DFT (PBEsol) predicts that NbSe2F (space group Amm2) has a mass density of 4.239 g/cc, a mean NN distance of 2.223 Å, a lattice constant a of 4.102 Å, a lattice parameter b of 9.899 Å, a lattice constant c of 10.41 Å and a mean bond length between the Se site and its 2 nearest neighbours of 2.475 Å.

vdW-DF-cx gives MnFeCo (space group I4mm) (remark: doubtful) a N(E) within ~0.2 eV of EF of 1.405 states/eV per atom, an avg. Fermi velocity vF of 2.741 10⁵ m/s, a spin polarization near EF of -19.90 % and a largest local spin magnetic moment μ_spin of 1.375 μ_B.

r2SCAN meta-GGA gives InAlO3 (space group Pm-3m) (at 6 GPa) a N(E) within ~0.2 eV of EF of 0.148 states/eV per atom.

LAK predicts that Li2MnN2 (space group P-3m1) has a net spin moment of 0.60 μB per atom.

PBE0@PBE predicts that Cs2AgInCl6 double perovskite (space group Fm-3m) (+1.5% biaxial strain in the (001) plane) has a calculated bandgap energy of 2.93 eV.

DFT (PBEsol) gives In4Se3S (space group Pm-3m) (+1.5% [111] uniaxial strain) an average volume per atom of 24.0 Å3/atom.

PET-OMat-S+D3(BJ) (machine-learned potential) predicts that InGaN2 (space group P3m1) (+3.6% shear deformation between [0001] and [1-100]) (remark: without LO-TO splitting) has a highest optical phonon frequency at Γ of 641 cm-1.

r2SCAN meta-GGA predicts that SnSi3C4 (space group P-43m) (+1.6% uniaxial strain along [111]) has an ε(0) of 11.0.

DFT-LDA gives InFe3O6 (space group R3) (remark: doubtful: it includes the strain energy of another functional's geometry) a formation enthalpy of -1.69 eV atom⁻¹.

DFT (PBEsol) predicts that ScGe (space group Cmcm) (biaxially strained by -0.5% in the (100) plane) has a lattice constant a of 3.985 Å, a lattice parameter b of 9.958 Å, a lattice constant c of 3.723 Å, a mass density of 5.286 g/cc, a mean NN distance of 2.655 Å and a shortest Sc nearest-neighbour distance of 2.724 Å. As measured, ScGe (Cmcm) has a = 4.007, b = 10.06, c = 3.762 Å (powder, diffraction, on the paper's own axes).

BLYP predicts that Pb2GeGa5 (space group P3m1) (remark: doubtful: it includes the strain energy of another functional's geometry) has a formation enthalpy of 0.10 eV atom⁻¹.

r2SCAN+D3(BJ) gives In4Te2SeS (space group P3m1) (-3% biaxial strain in the (0001) plane) an average volume per atom of 30.6 Å3/atom.

LAK predicts that Ca2TiNbO6 (space group P4/mmm) has a N(E) within ~0.2 eV of EF of 0.206 states/eV per atom.

DFT (PBEsol) gives AuSbSSe (space group R3m) (at 3 GPa) a lattice constant a of 3.948 Å, a lattice constant c of 23.04 Å, a mass density of 6.883 g/cc and a mean NN distance of 2.385 Å.

HSE06 hybrid DFT gives MgCuP (space group Pnma) (+4.5% shear deformation between [100] and [001]) a calculated bandgap energy of 0.53 eV.

DFT (PBE) gives HfTiO4 (space group Pmmm) (+1.5% [010] uniaxial strain) (remark: doubtful) an electron effective mass of 1.02 m0.

DFT-LDA gives AgCu5Sn2 (space group Pm) (+0.75% [100] uniaxial strain) a longest Ag–X distance (X = first-shell neighbor) of 2.949 Å and an average lateral strain of -0.284 %.

DFT-LDA predicts that GeTi3O8 (space group P312) (-3% [0001] uniaxial strain) has a calculated bandgap energy of 3.57 eV.

DFT (PBE) predicts that Rb2AuInI6 (space group P4/mmm) (at the lattice parameters of Cs2AuInI6) has a mean NN distance of 3.187 Å and a mean bond length between the Rb site and its 12 nearest neighbours of 4.255 Å.

GLLB-SC gives Cs2SnBr3I3 (space group R3m) (biaxially strained by -2% in the (11-20) plane) a calculated bandgap energy of 1.45 eV. In experiments on unstrained Cs2SnBr3I3 (cubic, Fm-3m), the band gap is 1.43 eV.

r2SCAN meta-GGA gives fcc In an average volume per atom of 26.3 Å3/atom. As measured, In (I4/mmm) has a volume of 26.14 Å³/atom (diffraction).

optB88-vdW predicts that TaWSe4 (space group C2/m) (+3% equibiaxial strain in (100), other strain components zero) has a strain energy Es of 24.06 meV per atom and a mean in-plane stress σ∥ (positive = tensile) of 5.551 GPa.

r2SCAN meta-GGA gives LaMnGa2 (space group P4/mmm) (+1.2% biaxial strain in the (001) plane) a calculated bandgap energy of 0.00 eV.

r2SCAN meta-GGA gives a sheet of MnSb2F12 (+1.5% uniaxial strain in its plane, at right angles to a shortest lattice vector) a net spin moment of 0.33 μB per atom.

DFT (PBEsol) predicts that In2GaAlO6 (space group R3) (-2.25% [1-100] uniaxial strain, lateral dimensions fixed) has an electron effective mass of 0.24 m0.

DFT (PBE) gives Ni3Pd (space group Fm-3m) (remark: doubtful: the cell is unstable against strain in DFT) a stiffness matrix element C11 of 136.5 GPa, a stiffness matrix element C12 of 200.1 GPa and a stiffness matrix element C44 of 113.8 GPa.

DFT-LDA predicts that a freestanding sheet of BiAs2SbSe3Te3 (remark: doubtful) has an ionization potential (IP) of 5.52 eV.

PW91 gives Ga2InBAs4 (space group Pm) (remark: doubtful: it includes the strain energy of another functional's geometry) a formation enthalpy of -0.06 eV atom⁻¹.

DFT (PBEsol) predicts that LaScO3 (space group P3m1) has a hole effective mass (harmonic mean over directions) of 2.004 m0.

DFT (PBE) gives La2RuAlO6 (space group I4/m) (biaxially strained by +1.5% in the (001) plane) a net spin moment of 0.10 μB per atom.

revPBE predicts that TiMo (space group Cmmm) (+1% biaxial strain in the (001) plane) has a N(E) within ~0.2 eV of EF of 1.176 states/eV per atom and an avg. Fermi velocity vF of 4.445 10⁵ m/s.

r2SCAN meta-GGA gives GaAl3O6 (space group R-3) a stiffness matrix element C33 of 351.9 GPa, a stiffness matrix element C44 of 92.16 GPa, a VRH Poisson's ratio of 0.243, a longitudinal sound velocity vl (polycrystalline) of 9.220 km s⁻¹, a polycrystalline shear wave velocity of 5.370 km s⁻¹ and a Debye characteristic temperature from elastic data of 844.7 K.